Simulation summary

| compound | symmetry | case | theory | remark | result | experiment |
|---|---|---|---|---|---|---|
| Lu2 O5 Zr1(001) | Cmcm | 10.7 Å thick film | HISS+SOC | - | electron affinity 0.98 eV | - |
| BaAg2GeSSe3 | P1 | neutral Ag vacancy (site 1 of 2), 32-atom cell | HSE | doubtful: the run may have ended in a false, metastable or unconverged electronic or spin state | calculated widest gap near the Fermi level 1.343 eV | - |
| Nb1 Se5 Te3 W3 | P3m1 | Br_Se center (site 3 of 5), 1 out of 15 | BEEF-vdW | - | density of states within about 0.4 eV of the Fermi level 0.433 states/eV per atom | - |
| copper(II) hexafluorozirconate (CuZrF6) | C2/m | - | r²SCAN+rVV10 | doubtful: it includes the strain energy of another functional's geometry | energy of formation -3.17 eV/atom | - |
| SrMg3Cu | P21/m | - | r²SCAN+rVV10 | - | density of states within about 0.2 eV of the Fermi level 0.494 states/eV per atom | - |
| Fe8 N1 | - | slab model of the (101) surface, approximately 8 Å thick, with Co on the outermost Fe sites | HSE | - | density of states within about 0.2 eV of the Fermi level 0.258 states/eV per atom; spin polarisation near the Fermi level -32.07 %; largest spin moment on one atom 3.226 μB | - |
| B6 Mg1 Sc2 | P6/mmm | - | r²SCAN | - | elastic constant C33 386.1 GPa; elastic constant C44 148.4 GPa; Poisson's ratio (Hill average) 0.123; longitudinal speed of sound in a polycrystal 11.30 km/s; transverse speed of sound in a polycrystal 7.408 km/s; elastic Debye temperature 1126 K | - |
| BTO (BaTiO3) | C2/m | (001) facet, 12.1 Å thick film | r²SCAN+D3(BJ)-ATM | - | surface energy 0.83 J/m2 | - |
| Cu6 Ni5 Rh1(001) | P2/m | 18.4 Å thick film | r²SCAN | - | density of states within about 0.2 eV of the Fermi level 1.133 states/eV per atom; spin polarisation near the Fermi level -62.02 %; largest spin moment on one atom 0.846 μB | - |
| VTl2F4 | I4/mmm | - | BEEF-vdW | - | calculated band gap 0.00 eV | - |
| tetragonal calcium tungsten oxide | - | Hf_Ca center, 10% Hf doping | GGA-PBEsol | doubtful: differences from other cells or methods may come from unequal k-meshes, smearings or other settings | largest spin moment on one atom 0.146 μB | - |
| ilmenite-type zinc metastannate | - | - | M08-SO | - | calculated widest gap near the Fermi level 6.397 eV; calculated gap between filled and empty levels 6.397 eV | band gap 3.7 eV (powder, optical absorption) |
| Au4 Ga2 In1 | R-3m | - | HSE | doubtful: it includes the strain energy of another functional's geometry | energy of formation -0.10 eV/atom | - |
| Al12 Sr1 | C2/m | Ga_Al center (site 3 of 3), 1 out of 24 | BEEF-vdW | - | density of states within about 0.4 eV of the Fermi level 0.417 states/eV per atom | - |
| zinc tungstate (ZnWO4) | P2_1/c | (010) facet, 7.0 Å thick film | r²SCAN+SOC | - | calculated smallest direct gap 2.427 eV | - |
| pentatantalum trisilicide (Ta5Si3) | Fmmm | Sb_Ta center (4-fold site), 1 out of 20 | HSE | doubtful: it includes the strain energy of another functional's geometry | substitution energy 5.48 eV | - |